Calculated properties

In3N2As (space group P3m1) by HSE06 -> volume 19.1 Å³ per atom
Au₄Sc (space group I4/m), +2.4% uniaxial deformation along [110] by PET-OMat-S (machine-learned potential) -> volume 18.2 Å³ per atom
CuGe2P3 (space group Cm) by vdW-DF2 -> volume 21.6 Å³ per atom
Mn₄TiSc (space group F4̄3m), -2% isotropic strain within the (111) plane by r²SCAN (remark: doubtful) -> volume 13.6 Å³ per atom
Mo₂VTa (space group C2/m) by HSE06 -> volume 15.5 Å³ per atom
HfZr3C4 (space group I4/mmm) by HSE06 -> volume 12.8 Å³ per atom
HgCu₂BrCl₂I (space group P1) by PBEsol -> volume 26.5 Å³ per atom
RbCo2P2 (space group I4/mmm) by r²SCAN -> volume 18.5 Å³ per atom
Ti₅C₂N₃ (space group P6̄m2) by HSE06 -> volume 10.0 Å³ per atom
BiSeCl (space group P63mc) by r2SCAN+D3(BJ)-ATM -> volume 30.0 Å³ per atom
ZnCuBa₄ (space group P4/mmm) by HSE03+SOC -> volume 43.2 Å³ per atom
LaNiPtGa (space group R3m) by PBEsol -> volume 19.2 Å³ per atom
AlPO₄ (space group P2/c) by r²SCAN -> volume 7.9 Å³ per atom; vs observed: AlPO4 (P3121): volume = 12.86 Å³/atom (diffraction)
LiCaSb (space group I4/mmm) by PBEsol -> volume 25.4 Å³ per atom
Sn₄CuPd₂ (space group R3̄m), external pressure of 4 GPa by PBEsol -> volume 19.7 Å³ per atom
AlCaF₆ (space group Fm3̄m) by TPSS -> volume 16.8 Å³ per atom
TlLiI₂ (space group Cmcm) by r2SCAN+rVV10+SOC -> volume 35.6 Å³ per atom
GeSi₂C₃ (space group Cm), +2% isotropic strain within the (001) plane by vdW-DF2 -> volume 12.4 Å³ per atom
InBiSe₂ (space group R3̄m) by PET-OMAD-S (machine-learned potential) -> volume 27.4 Å³ per atom
BaSbAs (space group Amm2), at 4.5 GPa by rMS-RPBEl -> volume 29.7 Å³ per atom
Al2In2PAsSb2 (space group Fmm2) by r²SCAN -> volume 28.0 Å³ per atom
AgIn (space group P6₃/mmc) by PBEsol -> volume 22.1 Å³ per atom
L12 InPt₃ (space group Pm3̄m), -0.8% isotropic strain within the (111) plane by HSE06 -> volume 15.9 Å³ per atom; vs observed: unstrained InPt3 (Pm-3m): volume = 15.86 Å³/atom (diffraction)
AgScSeTe (space group R3̄m), external pressure of 0.5 GPa by LDA -> volume 23.2 Å³ per atom
pyrochlore Ti₂Lu₂O₇ (space group Fd3̄m), +0.5% isotropic strain within the (001) plane by PET-OMat-S (machine-learned potential) -> volume 11.6 Å³ per atom
wurtzite BP (space group P6₃mc), -0.8% uniaxial deformation along [112̄0] by GFN1-xTB (tight binding) -> volume 11.9 Å³ per atom; vs observed: unstrained BP (F-43m): volume = 11.68 Å³/atom (diffraction)
SnGeO4 (space group I-4m2), +2% biaxial strain in the (001) plane by rigid-ion Morse (force field) -> volume 11.9 Å³ per atom
GaSb3STe5 (space group R3m) by r2SCAN+rVV10 -> volume 29.7 Å³ per atom
IrLaCa (space group P3m1) by PET-MAD-S 1.6 (machine-learned potential) -> volume 33.4 Å³ per atom
MoP (space group P6̄m2) by r²SCAN -> volume 14.4 Å³ per atom; vs observed: volume = 14.35 Å³/atom (diffraction)
AlAu₂Mg (space group P6₃/mmc) by BLYP -> volume 19.2 Å³ per atom
ordered In₀.₈Al₀.₂N (space group I4̄m2) by HSE06 -> volume 14.3 Å³ per atom